Ba$_{3}$In$_{2}$O$_{6}$ [I4/mmm], under uniaxial strain of -2.4% in the [001] direction by MACE-MPA-0 (machine-learned potential) → V/N 17.9 Å³/atom; vs lab value: unstrained Ba3In2O6 (I4/mmm): volume 17.33 Å³/atom (diffraction)
PtAu [P$\bar{6}$m2], ε$_{biax}$ = +2.25% in the (0001) plane by PET-OMAD-S (machine-learned potential) → V/N 16.2 Å³/atom
fluorite SiO$_{2}$ by PW91 → V/N 8.0 Å³/atom; vs lab value: SiO2 (P3121): volume 12.62 Å³/atom (diffraction)
SnGe [P63mc], -2.4% uniaxial strain along [0001] by DFT-r2SCAN → V/N 28.3 Å³/atom
CaZnO$_{2}$ [P3m1] by revPBE+D3 → V/N 14.9 Å³/atom
WAl$_{5}$ [P6$_{3}$22] by DFT-PBE → V/N 15.5 Å³/atom
tetragonal BaTiO$_{3}$ [P4mm] by DFT-PBEsol → V/N 12.8 Å³/atom; vs lab value: volume 12.81 Å³/atom (298 K, diffraction)
BaNiSTe [Pmm2], at 4 GPa by PET-OMat-S (machine-learned potential) → V/N 24.4 Å³/atom
RhAl$_{2}$ [P4/mmm] by DFT-PBEsol → V/N 16.6 Å³/atom
CrFeO$_{3}$ [R32], ε$_{biax}$ = +0.75% in the (11$\bar{2}$0) plane by DFT-PBE → V/N 10.0 Å³/atom
MgFeF$_{4}$ [Cmmm], under uniaxial strain of -0.75% in the [001] direction by DFT-PBE → V/N 12.1 Å³/atom
DyFe6Al6 [Immm, no. 71] by DFT-PBE → V/N 14.1 Å³/atom
HfZrCN [Cm] by DFT-PBE → V/N 12.4 Å³/atom
Tl$_{2}$LiInCl$_{6}$ [P$\bar{3}$m1], under uniaxial strain of +2% in the [0001] direction by DFT-PBE → V/N 29.4 Å³/atom
ilmenite-type MnSnO$_{3}$, ε$_{biax}$ = -3% in the (0001) plane by MACE-MPA-0 (machine-learned potential) → V/N 12.2 Å³/atom; vs lab value: unstrained MnSnO3 (R-3): volume 12.02 Å³/atom (diffraction)
CsCl-type NiAl, ε$_{biax}$ = +1.6% in the (111) plane by EAM (force field) → V/N 11.6 Å³/atom; vs lab value: unstrained NiAl (Pm-3m): volume 11.96 Å³/atom (diffraction)
TiO2(B) [C2/m] by rigid-ion Morse (force field) (remark: doubtful: it relaxed to a cell whose proportions differ from the given one's by over 8%) → V/N 12.3 Å³/atom; vs lab value: TiO2 (P42/mnm): volume 10.41 Å³/atom (diffraction)
pyrophanite (MnTiO$_{3}$) by DFT-PBE → V/N 11.0 Å³/atom; vs lab value: volume 10.89 Å³/atom (diffraction)
Sn$_{2}$Pt$_{2}$S$_{7}$Se [Cm], under uniaxial strain of -3% in the [100] direction by r2SCAN+D3(BJ) → V/N 21.4 Å³/atom
Hf$_{3}$Ti$_{5}$N$_{8}$ [Pmmm], under uniaxial strain of +0.8% in the [100] direction by PET-OMAD-S (machine-learned potential) → V/N 10.2 Å³/atom
B$_{5}$NP$_{4}$ [Cm], under uniaxial strain of -2% in the [010] direction by DFT-PBEsol → V/N 10.2 Å³/atom
Ba2Fe4S3Se3 [Amm2] by SevenNet-l3i5 (machine-learned potential) → V/N 21.5 Å³/atom
InGaN$_{2}$ [P4/mmm], at 5 gigapascals by GFN1-xTB (tight binding) → V/N 12.1 Å³/atom
In$_{4}$PAs$_{3}$ [Amm2] by DFT (LDA) → V/N 27.2 Å³/atom